hexagonal barium tantalum oxide (Ba7Ta6O21) [P6_3mc, #186] by DFT-r2SCAN -> ΔEf -3.25 eV atom⁻¹
tetragonal V-W-Hg compound V2W3Hg [P4/nmm, #129] by DFT-r2SCAN -> ΔEf 0.03 eV atom⁻¹
trigonal potassium copper sulfide (KCu3S2) [P-3m1, #164] by DFT-r2SCAN -> ΔEf -0.60 eV atom⁻¹
orthorhombic yttrium copper oxide (Y2Cu2O5) [Pna2_1, #33] by DFT-HSE06 -> ΔEf -2.38 eV atom⁻¹ [expt.: formation enthalpy -2210 kJ/mol (powder, 298.15 K)]
trigonal B30 Cd3 Cs1 Mg6 Ti11 Zn1 [P31m, #157] by DFT-PBEsol -> ΔEf -0.70 eV atom⁻¹
monoclinic CsTiCl3 (cesium trichlorotitanate(III)) [C2/m, #12] by r²SCAN+U -> ΔEf -2.10 eV atom⁻¹ [expt.: CsTiCl3 (P63/mmc): formation enthalpy -245.7 kcal/mol]
cubic Li-Pt-Be compound LiPt2Be [Fm-3m, #225] by DFT-r2SCAN -> ΔEf -0.72 eV atom⁻¹
orthorhombic indium gallium arsenide (In2GaAs3) [Cmc2_1, #36] by r²SCAN+rVV10 -> ΔEf -0.37 eV atom⁻¹